Computed values

1. Sn2LaTaO6 (space group C2/m): DFT (PBEsol) unit-cell edge length a 9.855 Å, cell length b 5.692 Å, lattice parameter c 6.527 Å, ρ 7.078 g cm⁻³, average nearest-neighbor distance 2.080 Å, conventional-cell β 123.1 deg
2. WMo3S6Se2 (space group Pm, no. 6), uniaxial strain ∥ [010]: -1%: r²SCAN+D3(BJ) unit-cell edge length a 5.554 Å, cell length b 3.171 Å, lattice parameter c 12.56 Å, ρ 6.171 g cm⁻³, average nearest-neighbor distance 2.417 Å, shortest Se–neighbor distance in the first coordination shell 2.516 Å
3. Li2AgAlN2 (space group Pmn21, no. 31), pressure: 3 GPa: DFT (PBE) unit-cell edge length a 3.191 Å, cell length b 8.177 Å, lattice parameter c 4.796 Å, ρ 4.692 g cm⁻³, average nearest-neighbor distance 1.978 Å, shortest Ag–neighbor distance in the first coordination shell 2.330 Å
4. LaTiO3 (space group P-3m1, no. 164): DFT (PBE) unit-cell edge length a 3.695 Å, lattice parameter c 11.31 Å, ρ 5.830 g cm⁻³, average nearest-neighbor distance 2.181 Å, shortest Ti–neighbor distance in the first coordination shell 1.947 Å, longest Ti bond length in the first coordination shell 2.166 Å
5. Ti3NiSi4 (space group Pmc21), +0.5% biaxial strain in the (001) plane: DFT (PBE) unit-cell edge length a 3.665 Å, cell length b 9.664 Å, lattice parameter c 6.516 Å, ρ 4.527 g cm⁻³, average nearest-neighbor distance 2.445 Å, shortest Si–neighbor distance in the first coordination shell 2.387 Å
6. In3AlN4 (space group Pm, no. 6), (100) in-plane biaxial strain of +1.5%: r2SCAN meta-GGA unit-cell edge length a 5.497 Å, cell length b 3.471 Å, lattice parameter c 6.061 Å, ρ 6.138 g cm⁻³, average nearest-neighbor distance 2.034 Å, shortest N–neighbor distance in the first coordination shell 1.886 Å
7. Sn3Si7 (space group R3m, no. 160), uniaxial strain ∥ [11-20]: +3%: DFT (PBEsol) unit-cell edge length a 4.073 Å, lattice parameter c 49.79 Å, ρ 3.773 g cm⁻³, average nearest-neighbor distance 2.415 Å, shortest Sn–neighbor distance in the first coordination shell 2.541 Å, longest Sn bond length in the first coordination shell 2.811 Å
8. Ni4AuCuSn2 (space group Amm2, no. 38): DFT (PBEsol) unit-cell edge length a 4.305 Å, cell length b 5.628 Å, lattice parameter c 8.986 Å, ρ 11.18 g cm⁻³, average nearest-neighbor distance 2.565 Å
9. Y2ReO5 (space group P4/n, no. 85): DFT (PBEsol) unit-cell edge length a 8.435 Å, lattice parameter c 5.593 Å, ρ 7.412 g cm⁻³, average nearest-neighbor distance 2.031 Å
10. TiSiO4 (space group P2, no. 3), (100) in-plane biaxial strain of +3%: DFT (PBEsol) unit-cell edge length a 5.794 Å, cell length b 5.492 Å, lattice parameter c 9.517 Å, ρ 2.302 g cm⁻³, average nearest-neighbor distance 1.678 Å, shortest O–neighbor distance in the first coordination shell 1.625 Å
11. ZrTa2Nb2N5 (space group R-3m, no. 166): DFT (PBEsol) unit-cell edge length a 3.124 Å, lattice parameter c 38.09 Å, ρ 10.97 g cm⁻³, average nearest-neighbor distance 2.192 Å
12. SnSi2Ge3 (space group P3m1): r2SCAN meta-GGA unit-cell edge length a 4.052 Å, lattice parameter c 9.974 Å, ρ 4.598 g cm⁻³, average nearest-neighbor distance 2.432 Å, shortest Si–neighbor distance in the first coordination shell 2.382 Å, longest Si bond length in the first coordination shell 2.460 Å
13. Y2C2IBr, nanosheet, -1% uniaxial strain along the shortest lattice vector: DFT (PBE) unit-cell edge length a 3.807 Å, cell length b 7.174 Å, average nearest-neighbor distance 2.218 Å, thickness d from the bottommost to the topmost atom 6.830 Å, shortest Br–neighbor distance in the first coordination shell 2.895 Å, longest Br bond length in the first coordination shell 3.093 Å
14. Zr3N2O3 (space group Cmcm, no. 63): DFT (PBEsol) unit-cell edge length a 4.031 Å, cell length b 10.59 Å, lattice parameter c 10.58 Å, ρ 5.144 g cm⁻³, average nearest-neighbor distance 2.096 Å, shortest Zr–neighbor distance in the first coordination shell 2.075 Å
15. 1T-HfSe2 (space group P-3m1, no. 164): PBE+D3(BJ) unit-cell edge length a 3.716 Å, lattice parameter c 6.066 Å, ρ 7.703 g cm⁻³, average nearest-neighbor distance 2.669 Å, minimum nearest-neighbour distance for Hf 2.669 Å; vs experimental value: a = 3.75, c = 6.16 Å (X-ray diffraction), density = 7.46 g/cm³
16. Al2O3 (space group Pna21), +2.4% biaxial strain in the (010) plane: r2SCAN meta-GGA unit-cell edge length a 4.950 Å, cell length b 8.161 Å, lattice parameter c 9.146 Å, ρ 3.666 g cm⁻³, average nearest-neighbor distance 1.808 Å, shortest Al–neighbor distance in the first coordination shell 1.756 Å; vs experimental value: Al2O3 (Pna21): a = 4.844, b = 8.33, c = 8.955 Å (diffraction, on the paper's own axes); unstrained Al2O3 (κ, Pna21): density = 3.72 g/cm³
17. ZrGeSi2O8 (space group I-4, no. 82): DFT (PBEsol) unit-cell edge length a 4.581 Å, lattice parameter c 10.75 Å, ρ 5.122 g cm⁻³, average nearest-neighbor distance 1.722 Å, shortest Ge–neighbor distance in the first coordination shell 1.920 Å, longest Ge bond length in the first coordination shell 1.920 Å
18. rhombohedral Ni3Se2 (space group R32, no. 155), (0001) in-plane biaxial strain of -0.5%: DFT (PBEsol) unit-cell edge length a 5.912 Å, lattice parameter c 7.149 Å, ρ 7.689 g cm⁻³, average nearest-neighbor distance 2.328 Å, shortest Se–neighbor distance in the first coordination shell 2.328 Å, longest Se bond length in the first coordination shell 2.366 Å; vs experimental value: unstrained Ni3Se2 (R32): a = 6.029, c = 7.249 Å (diffraction); unstrained Ni3Se2 (rhombohedral, R32): density = 7.287 g/cm³ (X-ray density)
19. wurtzite CdO (space group P63mc), +2% biaxial strain in the (11-20) plane: DFT (PBEsol) unit-cell edge length a 3.668 Å, lattice parameter c 5.801 Å, ρ 6.471 g cm⁻³, average nearest-neighbor distance 2.198 Å, shortest Cd–neighbor distance in the first coordination shell 2.198 Å, longest Cd bond length in the first coordination shell 2.218 Å; vs experimental value: unstrained CdO (rock-salt, Fm-3m): density = 8.15 g/cm³
20. TiWAl6 (space group P4/mmm), -0.8% biaxial strain in the (001) plane: DFT (PBE) unit-cell edge length a 3.789 Å, lattice parameter c 8.488 Å, ρ 5.362 g cm⁻³, average nearest-neighbor distance 2.680 Å, shortest Ti–neighbor distance in the first coordination shell 2.680 Å, longest Ti bond length in the first coordination shell 2.840 Å
21. SrMg (space group Pm-3m, no. 221): DFT (PBE) unit-cell edge length a 4.184 Å, ρ 2.537 g cm⁻³, average nearest-neighbor distance 3.624 Å, shortest Sr–neighbor distance in the first coordination shell 3.624 Å, longest Sr bond length in the first coordination shell 3.624 Å
22. Ge2Ga2Te5 (space group R3m, no. 160), (0001) in-plane biaxial strain of +1.5%: rev-vdW-DF2 unit-cell edge length a 4.157 Å, lattice parameter c 50.01 Å, ρ 6.142 g cm⁻³, average nearest-neighbor distance 2.830 Å, shortest Ge–neighbor distance in the first coordination shell 2.811 Å, perpendicular strain ε_⊥ along the (0001) normal -1.543 %
23. CoNiAu2Sn4 (space group P2/m, no. 10): r2SCAN meta-GGA unit-cell edge length a 5.296 Å, cell length b 4.122 Å, lattice parameter c 7.119 Å, ρ 10.54 g cm⁻³, average nearest-neighbor distance 2.619 Å, conventional-cell β 90.07 deg
24. AlSi2O6 (space group C222, no. 21), (001) in-plane biaxial strain of -1%: DFT (PBEsol) unit-cell edge length a 5.046 Å, cell length b 9.102 Å, lattice parameter c 5.877 Å, ρ 2.205 g cm⁻³, average nearest-neighbor distance 1.625 Å, shortest O–neighbor distance in the first coordination shell 1.607 Å
25. Ga2AlPAs2 (space group P3m1, no. 156), (11-20) in-plane biaxial strain of +1.5%: r2SCAN meta-GGA unit-cell edge length a 3.998 Å, lattice parameter c 9.846 Å, ρ 4.279 g cm⁻³, average nearest-neighbor distance 2.425 Å, shortest Ga–neighbor distance in the first coordination shell 2.398 Å, longest Ga bond length in the first coordination shell 2.475 Å
26. Al8BC5 (space group R-3m, no. 166), uniaxial strain ∥ [0001]: -1.6%: DFT (PBEsol) unit-cell edge length a 3.376 Å, lattice parameter c 49.74 Å, ρ 2.909 g cm⁻³, average nearest-neighbor distance 1.976 Å, shortest C–neighbor distance in the first coordination shell 1.907 Å, longest C bond length in the first coordination shell 2.181 Å
27. AgAsS2 (space group R-3), +1% biaxial strain in the (0001) plane: DFT (PBEsol) unit-cell edge length a 13.88 Å, lattice parameter c 8.859 Å, ρ 4.994 g cm⁻³, average nearest-neighbor distance 2.339 Å, shortest Ag–neighbor distance in the first coordination shell 2.541 Å, longest Ag bond length in the first coordination shell 2.711 Å; vs experimental value: unstrained AgAsS2 (R-3): a = 13.98, c = 9.12 Å (diffraction); unstrained AgAsS2 (trechmannite, R-3): density = 4.77 g/cm³ (synthetic, X-ray density)
28. Cu2GaAlTe4 (space group I-4, no. 82): DFT (PBE) unit-cell edge length a 6.093 Å, lattice parameter c 12.13 Å, ρ 5.414 g cm⁻³, average nearest-neighbor distance 2.616 Å
29. Pb2Ge2Se3Te3 (space group Cm, no. 8), (001) in-plane biaxial strain of +3%: rVV10 unit-cell edge length a 20.21 Å, cell length b 4.334 Å, lattice parameter c 7.132 Å, ρ 6.534 g cm⁻³, average nearest-neighbor distance 2.834 Å, shortest Te–neighbor distance in the first coordination shell 2.776 Å
30. Zn2SeTe (space group R3m, no. 160): DFT (PBEsol) unit-cell edge length a 4.145 Å, lattice parameter c 20.29 Å, ρ 5.567 g cm⁻³, average nearest-neighbor distance 2.490 Å, shortest Te–neighbor distance in the first coordination shell 2.581 Å, longest Te bond length in the first coordination shell 2.626 Å
31. Hf2ZrMoN4 (space group P3m1), at 7.5 GPa: DFT (PBEsol) unit-cell edge length a 3.008 Å, lattice parameter c 11.31 Å, ρ 11.24 g cm⁻³, average nearest-neighbor distance 2.219 Å, shortest Zr–neighbor distance in the first coordination shell 2.288 Å, longest Zr bond length in the first coordination shell 2.302 Å
32. YNbSe2Te2 (space group P-6m2, no. 187), pressure: 8 GPa: r²SCAN+D3(BJ) unit-cell edge length a 3.720 Å, lattice parameter c 11.89 Å, ρ 6.933 g cm⁻³, average nearest-neighbor distance 2.760 Å, shortest Te–neighbor distance in the first coordination shell 2.768 Å, longest Te bond length in the first coordination shell 2.768 Å